Task: estimate the LAK result for BiScLa₂O₆ in Fm3̄m.
Answer: hole effective mass (harmonic mean over directions) 0.600 mₑ

Task: estimate the PBE0 result for GeZr₃O₈ in Pmmm (constrained to the HfZr₃O₈ lattice).
Answer: calculated bandgap energy 3.04 eV

Task: estimate the DFT (PBE) result for YSc4GaN6 in C2.
Answer: softest optical mode frequency at q = 0 (negative if unstable) 58.51 cm^-1

Q: What does SevenNet-0 (machine-learned potential) give for ZrGeO₄ (zirconium orthogermanate) in Cmmm?
A: The mean atomic volume is 11.5 Å³/atom.
Experiment gives ZrGeO4 (I41/a) a volume of 10.41 Å³/atom (diffraction).